DFT results

1. monoclinic CuInCl4 (copper indium chloride) (P2/m): GW (G₀W₀@PBE) theoretical band gap 1.66 eV
2. CdZnSn2O6 (R3): DFT-LDA theoretical band gap 0.86 eV
3. trigonal BiGe2InSe5 (P3m1): DFT-LDA theoretical band gap 0.00 eV
4. tetragonal TiZrC2 (titanium zirconium carbide) (P4/nmm): r²SCAN theoretical band gap 0.00 eV
5. cubic BiLi3: GW (G₀W₀@LDA) theoretical band gap 0.93 eV; vs expt.: band gap 0.7 eV (thermal gap)
6. rhombohedral Li2TaNbO6 (lithium tantalum niobium oxide) (R-3), uniaxially strained by +2% along [1-100], zero transverse strain: HSE06@PBE theoretical band gap 4.74 eV
7. rhombohedral Li2NbBiO6 (lithium niobium bismuth oxide) (R-3), uniaxially strained by +1.5% along [0001], zero transverse strain: GLLB-SC theoretical band gap 2.94 eV
8. monoclinic intermetallic NiAuSn6Bi2 (C2): r2SCAN+rVV10 theoretical band gap 0.00 eV
9. monoclinic Ga3AlO6 (gallium aluminum oxide) (Cm): DFT-LDA theoretical band gap 2.63 eV; vs expt.: Al0.5Ga1.5O3 (alloy, monoclinic beta, C2/m): band gap 5.15 eV (film, XPS energy loss onset)
10. cubic intermetallic LiCdIn2 (F-43m): rSCAN theoretical band gap 0.00 eV
11. monoclinic InGa3O6 (indium gallium oxide) (Cm): r²SCAN theoretical band gap 2.26 eV; vs expt.: (In0.25Ga0.75)2O3 (alloy): band gap 4.55 eV (PLD film)
12. triclinic La4LuSc3O12 (lanthanum lutetium scandium oxide) (P-1), +1% strain applied along the [001] axis: HSE theoretical band gap 5.87 eV
13. monoclinic C2Ge4Si5Zr (Cm): r²SCAN theoretical band gap 0.00 eV
14. Si5C4Ge (R3m): SCAN theoretical band gap 0.00 eV
15. cinnabar HgTe: HSE theoretical band gap 0.80 eV; vs expt.: HgTe (zincblende, F-43m): band gap 0.0 eV (298 K, zero-gap, direct)
16. Ga8Se7S (Cm), +2.25% shear strain between [100] and [010]: HSE06@PBE theoretical band gap 1.56 eV